crystal & symmetry & case & functional & remark & result & experiment \\
\hline
Ti$_{4}$TaAg$_{3}$ intermetallic & P4/mmm & - & SG4 & - & volume per atom 16.7 Å3/atom & - \\
InTaO4 & Cmmm & +1.5% biaxial strain in the (001) plane & GGA-PBEsol & - & volume per atom 12.6 Å3/atom & unstrained InTaO4 (P2/c): volume = 11.98 Å³/atom (diffraction) \\
CaLaRu$_{2}$Sn$_{2}$ intermetallic & P4mm & +4.5% biaxial strain in the (001) plane & rev-vdW-DF2 & - & density of states within about 0.2 eV of the Fermi energy 0.627 states/eV per atom; E$_{strain}$ 48.92 meV/atom; mean in-plane normal stress in the tension-positive convention 6.610 GPa & - \\
Zr2MnFeRu4 & I4/mmm & - & r²SCAN & - & volume per atom 15.3 Å3/atom & - \\
Hf3ZrMo2N6 & P-6m2 & - & r²SCAN & - & density of states within about 0.4 eV of the Fermi energy 0.498 states/eV per atom & - \\
ordered Mg$_{0.5}$Zn$_{0.5}$PbTe$_{2}$ & R3m & on the lattice of MgHg2ZnTe4 & MACE-MPA-0 (machine-learned potential) & - & min. optical phonon freq. at Γ (imag. as negative) -30.65 1/cm & - \\
ordered PdAl$_{0.5}$In$_{1.5}$ & Pn$\bar{3}$m & - & TPSS & doubtful: it includes the strain energy of another functional's geometry & E$_{form}$ -0.33 eV per atom & - \\
ordered PtTeS$_{0.25}$Se$_{0.75}$ & Cm & - & TM & - & density of states within about 0.4 eV of the Fermi energy 0.346 states/eV per atom & - \\
CrCoNi$_{2}$ intermetallic & P4/mmm & - & GGA-PBEsol & doubtful & bulk elastic modulus 230 GPa & - \\
MgTaCu$_{2}$ intermetallic & Fm$\bar{3}$m & - & BEEF-vdW & - & elastic stiffness c44 85.75 GPa; Voigt-Reuss-Hill Poisson ratio ν$_{VRH}$ 0.299; aggregate compressional wave velocity V$_{P}$ 4.713 km s⁻¹; transverse wave speed c$_{T}$ in a polycrystalline solid 2.526 km s⁻¹; Debye temperature Θ$_{D}$ from the average sound velocity 338.9 K & - \\
Rh$_{2}$Ni$_{3}$ intermetallic & Immm & -1% biaxial strain in the (100) plane & SevenNet-l3i5 (machine-learned potential) & - & min. optical phonon freq. at Γ (imag. as negative) 92.21 1/cm & - \\
Al$_{3}$P$_{2}$As & Imm2 & +1% biaxial strain in the (100) plane & GGA-PBEsol & - & E$_{strain}$ 2.155 meV/atom; mean in-plane normal stress in the tension-positive convention 1.635 GPa & - \\